According to DFT-LDA, the (100) surface of FePCl (Pmn21) (8.3 Å film) (remark: doubtful: it includes the strain energy of another functional's geometry) has a surface energy γ of 1.22 J/m^2.

According to r2SCAN meta-GGA, CuAl₃ (Pm3̄m, no. 221) has a D(E) averaged from about 0.2 eV below to about 0.2 eV above EF of 0.341 states/eV per atom and a mean magnitude of the group velocity on the Fermi surface of 13.27 10⁵ m/s.

At the r2SCAN+D3(BJ) level, zinc-blende BSb(110) surface (9.2 Å thick) shows a surface energy γ of 1.53 J/m^2.

At the DFT (PBEsol) level, tau-Co₂₃B₆ shows a D(E) averaged from about 0.4 eV below to about 0.4 eV above EF of 1.090 states/eV per atom, a spin polarization ratio near the Fermi energy of -52.79 % and a highest spin magnetic moment among all atomic sites of 1.898 Bohr magnetons.

According to RPBE, HfZrCN (P3m1) has a D(E) averaged from about 0.4 eV below to about 0.4 eV above EF of 0.314 states/eV per atom.

At the DFT (PBEsol) level, PdNiSi₄(112̄0) surface (R3̄m, no. 166) (7.9 Å thick) shows an electron work function of 4.72 eV.

According to DFT (PBE), a neutral vacant molybdenum site in Mo₂N (P6₃/mmc, no. 194) (Mo-rich case, periodic cell with 24 atoms) has an energy of formation of 2.38 eV.

According to PW91, lautite (CuAsS) has a D(E) averaged from about 0.4 eV below to about 0.4 eV above EF of 0.104 states/eV per atom.

At the PBE+D3(BJ) level, the (11-20) surface of SnSiC2 (P3m1) (5.0 Å film) shows an electron work function of 4.68 eV.

At the PET-OMAD-S (machine-learned potential) level, B3 AlP(110) surface (5.8 Å thick) shows a surface energy γ of 1.07 J/m^2.

According to MACE-MPA-0 (machine-learned potential), a neutral vacant cadmium site (site 2 of 2) in MgCd₂ZnSe₄ (I4̄, no. 82) (32-atom cell, chemical potentials of the pure elements) has an energy of formation of 2.17 eV.

At the MEAM (force field) level, Fe₅CoNi₄(110) surface (P2/m, no. 10) (6.4 Å thick) shows a surface energy γ of 2.20 J/m^2.

At the DFT (PBE) level, Zn₅S₂Se₂Te(112̄0) surface (R3m, no. 160) (6.1 Å thick) shows a surface energy γ of 0.28 J/m^2.

At the r2SCAN0 level, BaSrTi₂O₆ (R3m, no. 160) shows a calculated widest gap in the density of states around EF of 4.690 eV and a calculated energy gap between occupied and unoccupied states of 4.690 eV. Experimentally, Ba0.5Sr0.5TiO3 (alloy, Pm-3m) has an optical gap of 3.05 eV (film, spin-coated at 5500 rpm on Si, annealed at 850 C, Tauc plot from reflectance).

At the r2SCANh+D4 level, In₈O₁₁N (P1, no. 1) (short dopant–dopant distance) (remark: doubtful: the cells may differ in a second way, such as a distortion that only some of them made, so their differences needn't come from the stated change) shows a calculated widest gap in the density of states around EF of 1.723 eV and a calculated energy gap between occupied and unoccupied states of 1.723 eV.

At the MACE-MPA-0+D3(BJ) (machine-learned potential) level, a sheet of Re3S4Cl (P-1) (1 layer) shows a formation energy of -0.60 eV atom⁻¹.

According to DFT (PBEsol), a neutral vacant lead site in CaNi₄PbSi₂ (P6̄m2, no. 187) (32-atom cell, chemical potentials of the pure elements) has an energy of formation of 1.89 eV.

At the HSE06@PBE level, the (001) surface plane of low cristobalite (SiO₂) (7.1 Å thick) shows a calculated minimum direct band gap of 5.442 eV. Measurements on bulk SiO2 (P42/mnm) find an optical gap of 8.75 eV (single crystal, 290 K, optical absorption threshold).

At the DFT (PBEsol) level, Zn₆Se₂STe₃ (P31m, no. 157) shows a calculated bandgap energy of 0.30 eV.

At the PBE+D3 level, a sheet of SnO (Pmn21) (3 layers) shows an E_vac − E_VBM of 4.80 eV. Measurements on SnO (P4/nmm) find an ionisation energy of 4.65 eV (film, p-type, measured in air, photoelectron spectroscopy in air).

According to r2SCAN+rVV10, GeSb2Se2Te2 (R3m) has a formation energy of -0.17 eV atom⁻¹.

At the rev-vdW-DF2 level, a neutral zinc-on-cadmium antisite (site 2 of 3) in CdZnSeTe (Cm, no. 8) (24-atom cell, chemical potentials of the pure elements) (remark: doubtful: it includes the strain energy of another functional's geometry) shows an energy of formation of -0.13 eV.

According to MACE-MPA-0 (machine-learned potential), MgCd4Te5 (I-4m2) has a stiffness matrix element C44 of 17.29 GPa.

At the EAM (force field) level, TiCuAl₄(010) surface (Amm2, no. 38) (3.9 Å thick) shows a surface energy γ of 1.19 J/m^2.